With optB86b-vdW, we obtain for alunite (KAl3(SO4)2(OH)6) a bulk modulus of 66 GPa. Calculations on cubic vanadium nitride with BLYP yield a bulk modulus of 257 GPa. Measurements on VN (Fm-3m) find a bulk modulus of 268 GPa (single crystal, film, Voigt-Reuss-Hill average of measured single-crystal elastic constants). With r²SCAN0, we obtain for AlB2-type scandium diboride (P6/mmm, no. 191) a bulk modulus of 204 GPa. Experimentally, ScB2 (P6/mmm) has a bulk modulus of 196 GPa (powder, high-pressure X-ray diffraction). Calculations on In (I4/mmm) with rev-vdW-DF2 yield a bulk modulus of 38 GPa. Experiment gives it a bulk modulus of 41.1 GPa (fct). With optB88-vdW, we obtain for antifluorite magnesium germanide a bulk modulus of 52 GPa. As measured, it has a bulk modulus of 54.6 GPa (Voigt average from measured stiffnesses). Calculations on Mn2Al3Si3O11(OH)3 (P21/m, no. 11) with optB88-vdW yield a bulk modulus of 137 GPa. Calculations on hcp technetium (P63/mmc, no. 194) with BLYP yield a bulk modulus of 264 GPa. Measurements on it find a bulk modulus of 281 GPa. With rev-vdW-DF2, we obtain for rock-salt cerium monosulfide a bulk modulus of 84 GPa. Measurements on CeS (Fm-3m) find a bulk modulus of 82 GPa (powder, isothermal, static compression).